Computed values

| formula | space group | case | functional | remark | result | lab value |
|---|---|---|---|---|---|---|
| RaS₂ | #15 | - | DD-r2SCANH | - | calculated band gap 3.69 eV | - |
| Bi₂TiSc₃P₂ | #156 | - | r2SCAN meta-GGA | - | N(E) within ~0.2 eV of E_F 0.704 states/eV per atom | - |
| AuKF₆ | #166 | - | CAM-B3LYP | - | lowest optical phonon frequency at Γ (imaginary shown as negative) -34.68 cm⁻¹ | - |
| orthorhombic CuGeO₃ | - | -1.5% uniaxial strain along [010], other dimensions held | CHGNet 0.3.0+D3(BJ) (machine-learned potential) | not the ground state; without LO-TO splitting | highest Γ-point phonon frequency 701 cm⁻¹ | unstrained CuGeO3 (orthorhombic, Pmma): highest zone-centre phonon 880 cm⁻¹ (powder, 300 K, FT-Raman spectroscopy) |
| ScZn2 | P6/mmm | - | HSE12s | - | N(E) within ~0.2 eV of E_F 0.510 states/eV per atom; average Fermi velocity 6.350 10⁵ m/s | - |
| Zn₂BeS₃ | #156 | - | DFT-LDA | - | atomic volume 17.0 Å³ per atom | - |
| AlSc₅N₆ | #164 | - | r2SCAN meta-GGA | - | a 3.141 Å; c lattice constant 15.35 Å; mass per unit volume 4.251 g cm⁻³; mean nearest-neighbour distance 2.211 Å | - |
| PbMgSeS | #109 | - | r2SCAN meta-GGA | - | lowest optical phonon frequency at Γ (imaginary shown as negative) -125.0 cm⁻¹ | - |